Computed values

[PBEsol] As4 Ca1 Mg5 in P-3m1, Al_Mg (site 1 of 3), 1 in 35 (remark: doubtful: the k-mesh, or the interpolation on it, may be too coarse): total magnetization of the cell = 0.500 Bohr magnetons, highest spin moment of any atom = 0.129 Bohr magnetons
[r2SCAN] Pb6 S1 Se1 Te4 in P1, Al_Pb (next to 2 S and 4 Te), 1 in 18 (remark: doubtful: a label or description may not fit the structure that was computed): average nearest-neighbor distance at the 6-coordinate dopant site = 2.920 angstrom
[r2SCAN+D3(BJ)] Na2Li2V4SeS7 in Cm (remark: doubtful: it includes the strain energy of another functional's geometry): ΔE_mix vs. P-3m1 NaLiV2S4 and P-3m1 NaLiV2Se4 = 4.627 meV per atom
[rSCAN] Ir2 O8 Ru1 W1 in Cmm2: near-Fermi-level density of states (DOS, window half-width ≈ 0.4 eV) = 0.450 states/eV per atom
[PBEsol] Cu5 Ni1 Ru2 in P3m1 (remark: without LO-TO splitting): ω_max(Γ) = 284 cm-1
[LDA] YSi2 in P6/mmm, Mg substituting for Y, 1 in 8 (remark: doubtful: it includes the strain energy of another functional's geometry): substitution energy E_sub = 2.65 eV
[TPSS] Cd1 Pb4 S3 Se2 in I4mm, (100) surface, 4.2 Å film (remark: doubtful: it includes the strain energy of another functional's geometry): surface energy per unit area = 0.19 J m-2
[PBEsol] AuInO2 in R-3m, neutral Au interstitial, 28-atom cell: near-Fermi-level density of states (DOS, window half-width ≈ 0.4 eV) = 0.087 states/eV per atom
[HSE06] Ti3Nb3Ge4 in C2, Si substituting for Ge (site 1 of 3), 1 in 12: substitution energy E_sub = -0.32 eV
[HSE06] Al1 Cu1 Ga2 Sr1 in I-4m2, (100) surface, 10.5 Å film: near-Fermi-level density of states (DOS, window half-width ≈ 0.2 eV) = 0.396 states/eV per atom
[r2SCAN] Fe1 Ni3 Pd4 in C2/m, Fe_Ni[0] (next to 4 Ni and 8 Pd), 32-atom cell: near-Fermi-level density of states (DOS, window half-width ≈ 0.4 eV) = 0.891 states/eV per atom, spin polarization near E_F = -65.97 %, total magnetization of the cell = 30.06 Bohr magnetons, highest spin moment of any atom = 3.345 Bohr magnetons
[WC] Ag1 Rh2 Zr2 in P4/mbm, (100) surface, 7.5 Å film (remark: doubtful): near-Fermi-level density of states (DOS, window half-width ≈ 0.2 eV) = 0.915 states/eV per atom
[PET-OMAD-S (machine-learned potential)] Ga3 N2 P1 in Imm2, (100) surface, 5.1 Å film: surface energy per unit area = 1.22 J m-2
[r2SCAN] Ag2 Pd1 Y3 in P4/mmm: near-Fermi-level density of states (DOS, window half-width ≈ 0.4 eV) = 0.663 states/eV per atom
[HSE06] orthorhombic copper cadmium germanium sulfide: a-axis length = 7.739 angstrom, b-axis lattice constant = 6.589 angstrom, length of lattice vector c = 6.322 angstrom [observed: a = 7.705 Å (powder X-ray diffraction, on the paper's own axes)]
[r2SCAN+rVV10] W2MoVSe8 in Pmm2, Sb substituting for W (site 2 of 2), 1 in 4: a-axis length = 3.400 angstrom, b-axis lattice constant = 12.73 angstrom, length of lattice vector c = 5.904 angstrom, average nearest-neighbor distance at the 6-coordinate dopant site = 2.676 angstrom, atomic volume change ΔΩ/Ω_0 = 4.181 %
[HSE06] O8 Ti1 V2 W1 in Cmmm: highest spin moment of any atom = 1.779 Bohr magnetons
[r2SCAN+D3(BJ)] zirconium(IV) telluride in P63mc, 2D form, 1 layer: E_vac − E_F = 4.92 eV
[HSE06] hafnium vanadate in Pa-3, In_V, 1 in 8: a-axis length = 8.919 angstrom, average nearest-neighbor distance at the 4-coordinate dopant site = 1.995 angstrom, atomic volume change ΔΩ/Ω_0 = 1.831 %
[r2SCAN] As2 Cu2 K1 Na1 Rb2 in Pm: incompressibility = 20 GPa
[mBEEF] δ-Al3Ni2 in P-3m1: near-Fermi-level density of states (DOS, window half-width ≈ 0.4 eV) = 0.272 states/eV per atom
[r2SCAN+D3(BJ)] LaLuNb2O8 in P2, F substituting for O (site 1 of 4), 1 in 16: total magnetization of the cell = 1 Bohr magnetons, highest spin moment of any atom = 0.353 Bohr magnetons
[r2SCAN] trirutile MgBi2O6, Fe_Bi, 1 in 8: a-axis length = 4.804 angstrom, length of lattice vector c = 9.608 angstrom, average nearest-neighbor distance at the 6-coordinate dopant site = 1.891 angstrom, atomic volume change ΔΩ/Ω_0 = -3.130 %
[N12] SiGe3S4Se4 in P1 (remark: doubtful): harmonic average of the effective mass of holes over crystal directions = 2.073 m₀
[optPBE-vdW] Ag1 Au1 In1 Pd1 in I-4m2, (100) surface, 4.2 Å film (remark: doubtful: it includes the strain energy of another functional's geometry): surface energy per unit area = 0.91 J m-2
[mTASK] Cd1 Hg1 Se5 Zn3 in Cm (remark: doubtful): Im(ñ) at 589 nm = 0.223
[HSE06] B1 Ru3 in Cmcm, (110) surface, 8.0 Å film: near-Fermi-level density of states (DOS, window half-width ≈ 0.2 eV) = 0.718 states/eV per atom
[MACE-MPA-0 (machine-learned potential)] theta-CuGa2 in P4/mmm, Zn substituting for Cu, 1 in 8: substitution energy E_sub = 0.35 eV
[HSE06] Al1 Ca2 Zn3 in P63/mmc, (10-10) surface, 14.5 Å film (remark: doubtful: it includes the strain energy of another functional's geometry): surface energy per unit area = 0.77 J m-2
[HSE06] Cd1 Hg4 S1 Te4 in Imm2, (100) surface, 9.0 Å film: valence band maximum below the vacuum level = 5.57 eV
[PBEsol] CaAgGe2 in Pnma: formation energy per atom = -0.40 eV per atom
[PBEsol] HT-TiPtGe in Pnma, (010) surface, 7.7 Å film: E_vac − E_F = 4.61 eV